## PbHg₂STe₂ in P3m1
r2SCAN results
theoretical bandgap: 0.20 eV

## Sn3SiO8 in R-3
rigid-ion Morse (force field) results
bulk modulus K: 248 GPa

## Sn₄S₅Se₃ in Cm, -3% biaxial strain in the (001) plane
PBEsol results
electron band mass: 0.36 m0

## ScPb2NbO6 in Pmm2, +0.8% uniaxial strain along [010]
LDA results
cell volume per atom: 13.3 Å³ per atom

## Sr₂CaO₃ in P3̄m1
PBEsol results
remark: without LO-TO splitting
maximum zone-center phonon frequency (no LO-TO splitting): 466 1/cm

## rubidium antimonide (Rb₃Sb) in P6₃/mmc, on the lattice of K3Sb
PBE results
theoretical bandgap: 0.26 eV
experimental value: Rb3Sb (cubic): band gap 1.0 eV (p-type)

## In4SeS3 in P3m1
PET-OMAD-S+D3(BJ) (machine-learned potential) results
bulk modulus K: 38 GPa

## MnFePd₃Ni₃ in Pmmm, +2.4% uniaxial strain along [010]
r2SCAN results
lattice constant a: 3.653 Å
lattice parameter b: 3.826 Å
unit-cell edge length c: 7.432 Å
density: 9.687 g cm⁻³
mean nearest-neighbour (NN) spacing: 2.550 Å
shortest Mn–neighbor distance in the first coordination shell: 2.645 Å

## Ga2AlN3 in P-3m1, at 8 GPa
PBE results
cell volume per atom: 9.0 Å³ per atom

## Ru₂NiSi₆ in I4/mmm
r2SCAN results
theoretical bandgap: 0.00 eV

## ScNbSi in Fmmm
PBEsol results
cell volume per atom: 17.2 Å³ per atom

## Au2ClI in R-3m
PBEsol results
theoretical bandgap: 0.00 eV

## NbWAl10 in P312
r2SCAN results
cell volume per atom: 15.5 Å³ per atom

## lutetium monotelluride (LuTe) in Fm3̄m, on the lattice of LuSe
PBEsol results
C44: 2.55 GPa
VRH Poisson's ratio: 0.381

## Sr₃CdPtO₆ in R3̄c
PBE results
theoretical lowest direct bandgap: 2.154 eV

## β-Fe₂PO₅
PBEsol results
average DOS within approximately ±0.4 eV of the Fermi level: 0.295 states/eV per atom
highest spin magnetic moment among all atomic sites: 3.699 μB
experimental value: Fe2PO5 (Pnma): ordered moment 4.22 μB (for Fe, the larger of two iron sites, at 12.1 K)